DFT results

| Formula | Space group | System | Theory | Remark | Result | experimental value |
|---|---|---|---|---|---|---|
| WMoS3Te | P3m1 | - | r2SCAN+rVV10 | - | calculated band gap E$_{g}$ 0.28 eV | - |
| AgHgPd$_{2}$ | C2/m, monoclinic | - | LAK | - | total DOS at the Fermi energy 0.455 states/eV per atom; Fermi-surface average of v$_{F}$ 5.931 10⁵ m/s | - |
| ZnMn | Pm$\bar{3}$m, cubic | - | DFT-PBEsol | - | net spin moment 1.39 μB/atom | - |
| ordered Si$_{1.5}$Ge$_{0.5}$C | P6$_{3}$mc, hexagonal | - | r2SCAN+D3(BJ) | doubtful: it includes the strain energy of another functional's geometry | formation energy from the elements 0.19 eV atom⁻¹ | - |
| ordered Cd$_{0.5}$Zn$_{0.5}$S | P3m1, trigonal | on the lattice of CdZnSe2 | HSE06@PBE | - | calculated minimum direct band gap 1.996 eV | - |
| Mg6AgSb | Amm2 | - | PET-OMat-S (machine-learned potential) | - | formation energy from the elements -0.09 eV atom⁻¹ | - |
| InTe | P6$_{3}$/mmc, hexagonal | - | DFT (LDA) | - | formation energy from the elements -0.32 eV atom⁻¹ | InTe (I4/mcm): formation enthalpy -17.2 kcal/mol (298 K) |
| Pt2CuAl6 | I4/mmm | +1.5% biaxial strain in the (001) plane | EAM (force field) | without LO-TO splitting | highest phonon wavenumber at q = 0 (without LO–TO splitting) 282 1/cm | - |
| RuTiCa$_{2}$O$_{6}$ | P4/mmm, tetragonal | - | DFT (r2SCAN) | - | DOS near E$_{F}$ (about ±0.2 eV) 0.127 states/eV per atom; spin polarization P close to the Fermi level -90.54 % | - |
| B1 PbTe | - | - | r2SCAN+rVV10 | - | V/N 34.3 Å3/atom | volume 33.90 Å³/atom (diffraction) |
| ordered Sn$_{0.25}$Ge$_{0.75}$ | R3m, rhombohedral | +0.5% biaxial strain in the (0001) plane | LAK | - | DOS near E$_{F}$ (about ±0.2 eV) 0.022 states/eV per atom | - |
| CaH$_{2}$GeO$_{4}$ | I$\bar{4}$2d, tetragonal | - | SevenNet-l3i5 (machine-learned potential) | without LO-TO splitting | highest phonon wavenumber at q = 0 (without LO–TO splitting) 1416 1/cm | - |